First-principles data

According to DFT-r2SCAN, trigonal silver fulminate (AgNCO) [R-3] (at 12 GPa) has a lattice constant a of 13.29 Å, a lattice constant c of 5.870 Å, a density of 4.988 g/cm³, a mean distance to the nearest neighbour of 1.419 Å, a shortest distance from N to its first shell of neighbours of 1.167 Å and a change in volume of -24.59 %. In experiments on AgNCO (trigonal, R-3) at ambient pressure, a = 15.427, c = 5.726 Å (single crystal, X-ray diffraction) and the density is 3.796 g/cm³ (single crystal, X-ray density, X-ray diffraction).
At the PBE0+SOC level, CdTe [P3m1] shows a calculated band gap of 1.94 eV. In experiments on CdTe (F-43m), the band gap is 1.5 eV (bulk).
At the HISS level, Ba2Cu2Cd2S5 [C2/m] shows a volume of 23.2 Å³/atom.
According to DFT-r2SCAN, Ga2Al2B3P7 [I-4m2] has a calculated band gap of 0.99 eV.
According to DFT-PBEsol, InGaY2N4 [R3m] has a calculated band gap of 0.82 eV.
According to SOGGA, K2NiF4-type Ba2ZrO4 has a volume of 16.5 Å³/atom. Experiment gives Ba2ZrO4 (I4/mmm) a volume of 17.16 Å³/atom (diffraction).
According to rMS-RPBEl, Sr2SbSnBi [P2_1/m] (remark: doubtful: it includes the strain energy of another functional's geometry) has a formation energy of -0.60 eV/atom.
At the DFT-r2SCAN level, Ge3As4 [I-43d] shows a density of 5.303 g/cm³, a mean distance to the nearest neighbour of 2.473 Å, a lattice constant a of 8.655 Å and a mean distance from the Ge site to its 8 nearest neighbours of 3.114 Å.